Computed values

DFT-r2SCAN run on In4ZnTi5 (P4/mmm) finished: formation enthalpy = -0.26 eV per atom
DFT-r2SCAN run on Sc6SiAs2S3 (C2/m) finished: formation enthalpy = -1.74 eV per atom
DFT-r2SCAN run on Ga8Cu3Mo2 (I-43d) finished: formation enthalpy = -0.20 eV per atom
DFT-r2SCAN run on Ba5Si3 (P4/ncc) finished: formation enthalpy = -0.46 eV per atom; vs experimental value: formation enthalpy = -339.2 kJ/mol (powder, Knudsen effusion vapour pressures)
r²SCAN+rVV10 run on Cs2PCl7 (Fm-3m) finished: formation enthalpy = -1.42 eV per atom
r²SCAN+rVV10 run on C15H11NO4S (P-1) finished: formation enthalpy = -0.21 eV per atom
DFT-r2SCAN run on In2CuMg3Gd3 (P-62m) finished: formation enthalpy = -0.38 eV per atom
DFT-r2SCAN run on CaCoRuP2 (I-4m2) finished: formation enthalpy = -0.90 eV per atom
DFT-r2SCAN run on NbAsO4 (Pnna) finished: formation enthalpy = -2.16 eV per atom
DFT-r2SCAN run on Zn2IrMg (I4/mmm) finished: formation enthalpy = -0.34 eV per atom
r²SCAN+rVV10 run on Cs5Re3S7 (Cm) finished: formation enthalpy = -1.09 eV per atom
DFT-r2SCAN run on GaLaF6 (R-3m) finished: formation enthalpy = -3.66 eV per atom
DFT-r2SCAN run on GaPd2YSi (P4/nmm) finished: formation enthalpy = -0.92 eV per atom
r²SCAN+rVV10 run on C10H8CuN2O6PV (P-1) finished: formation enthalpy = -0.66 eV per atom
DFT-r2SCAN run on CoFeP2 (P21/m) finished: formation enthalpy = -0.47 eV per atom
DFT-r2SCAN run on Pu3YRb4O12 (I4/mmm) finished: formation enthalpy = -2.74 eV per atom
DFT-r2SCAN run on Mn6DyGe6 (P6/mmm) finished: formation enthalpy = -0.29 eV per atom
r²SCAN+U run on Ba2MnScO6 (Fm-3m) finished: formation enthalpy = -2.86 eV per atom
r²SCAN+rVV10 run on Tl2PaPo3 (C2/m) finished: formation enthalpy = -0.48 eV per atom
DFT-r2SCAN run on Ga4IrNi3 (I4/mmm) finished: formation enthalpy = -0.36 eV per atom
DFT-r2SCAN run on InScTl2O6 (R3) finished: formation enthalpy = -1.78 eV per atom
DFT-r2SCAN run on Y3Ag4Zn2 (C2/m) finished: formation enthalpy = -0.32 eV per atom
DFT-r2SCAN run on TiLaRbO4 (P4/nmm) finished: formation enthalpy = -3.23 eV per atom
DFT-r2SCAN run on La4COS2 (P2/m) finished: formation enthalpy = -2.04 eV per atom
DFT-r2SCAN run on Al2MgSi2 (P-3m1) finished: formation enthalpy = -0.02 eV per atom
r²SCAN+rVV10 run on La6GeP2S3 (C2/m) finished: formation enthalpy = -2.05 eV per atom
r²SCAN+rVV10 run on Zr3Br4Cl2 (P3m1) finished: formation enthalpy = -1.68 eV per atom
DFT-r2SCAN run on Pt3PrB (P4mm) finished: formation enthalpy = -0.94 eV per atom
DFT-r2SCAN run on Zn3Au6Ca2 (R-3c) finished: formation enthalpy = -0.57 eV per atom
r²SCAN+rVV10 run on Pu2USr3P6 (C2/m) finished: formation enthalpy = -1.36 eV per atom
DFT-r2SCAN run on Rh3Fe5 (Cmmm) finished: formation enthalpy = -0.21 eV per atom
DFT-r2SCAN run on Ga5Ba6N (R-3c) finished: formation enthalpy = -0.57 eV per atom